DFT results

compound & symmetry & case & functional & remark & computed band gap [eV] & measured \\
\hline
NiAgSn2 & P21/m & -1.5% uniaxial strain along [010] & HSE12 & - & 0.00 & - \\
KAgHgS2 & C2/m & +3% biaxial strain in the (010) plane & GW (G0W0 from HSE06) & - & 1.49 & - \\
BaPt & P63/mmc & - & HISS & - & 0.00 & - \\
CsCl-type PuSe & - & - & hybrid DFT (HSE06) & - & 0.00 & - \\
LaCl3 & P63/mmc & - & DFT (r2SCAN) & - & 3.60 & LaCl3 (P63/m): band gap 7.0 eV \\
CoGeF4 & C2/c & at 3 GPa & HISS & - & 5.50 & - \\
MgBeMn2Te4 & Cm & +4.5% uniaxial strain along [010], other dimensions held & GW (G0W0 from r2SCAN) & - & 3.32 & - \\
HRhS2 & Pmn21 & - & TASK & - & 0.60 & - \\
3R-ScCuO2 & - & - & QSGW & - & 4.84 & optical gap 3.88 eV (3-layer polytype, powder, UV-vis absorption spectra) \\
Sr2SiPtO6 & I4/m & on the lattice of Sr2TiPtO6 & hybrid DFT (HSE06) & - & 1.45 & - \\
Ti3Nb3Ir2 & Pmm2 & - & r2SCAN+D3(BJ)-ATM+SOC & - & 0.00 & - \\
Pb2MgCdSn2Se6 & C2 & -1.5% biaxial strain in the (010) plane & Hartree-Fock & doubtful: the step to a band edge, which was taken from another method's bands, may not hold here & 4.83 & - \\